Compound & Space group & Method & V/N [Å³/atom] & experiment \\
\hline
RbLiZnO2 & I-4m2 & DFT (LDA) & 13.2 & - \\
Ca2Al7Ga & C222 & DFT (r2SCAN) & 20.9 & - \\
GaAlN2 & Cm & DFT (r2SCAN) & 10.9 & - \\
PbClBr & Pnma & DFT (r2SCAN) & 28.1 & - \\
HfTi4MoSi4 & P4/m & PET-OMat-S (machine-learned potential) & 15.5 & - \\
Rb4K4Ag4AsP3 & Cm & hybrid DFT (HSE06) & 30.7 & - \\
Zr6CoIn2 & P-62m & DFT-PBEsol & 20.8 & - \\
NdSBr & P2_1/c & MACE-MPA-0 (machine-learned potential) & 28.9 & volume 27.81 Å³/atom (diffraction) \\
Ba3Sc2O6 & I4/mmm & DFT (r2SCAN) & 16.8 & - \\
PtGeTe & Pca2_1 & PET-MAD-S 1.6 (machine-learned potential) & 20.9 & - \\
Mg4Hf2Zr2Cu3AgIn4 & Cmm2 & DFT-PBEsol & 18.8 & - \\
Ni7Si3 & C2/m & DFT (r2SCAN) & 10.6 & - \\
BaSr2AlO & P4/mmm & DFT-PBEsol & 28.1 & - \\
Zr2Ir2SiGe & Pmn2_1 & DFT (r2SCAN) & 16.4 & - \\
Pd2Au6Al & C2/m & DFT (r2SCAN) & 16.5 & - \\
Rb2MoWBr12 & R-3m & DFT-PBEsol & 31.8 & - \\
Cr2Pd3Pt3 & Fmmm & MACE-MPA-0 (machine-learned potential) & 15.1 & - \\
Ag2RuBr6 & R-3 & BEEF-vdW & 30.0 & - \\
AlGaTe2 & Cm & DFT (LDA) & 29.7 & - \\
CaFe2Si2 & I4/mmm & DFT (r2SCAN) & 15.6 & - \\
PdAu3Sn6 & P21/c & DFT (r2SCAN) & 23.2 & - \\
MgZn3SSe3 & Cm & PET-OMAD-S (machine-learned potential) & 22.5 & - \\
Zn2SnSiAs4 & P1 & PET-OMat-S (machine-learned potential) & 24.4 & - \\
NbMo & Fd-3m & DFT-PBEsol & 16.3 & - \\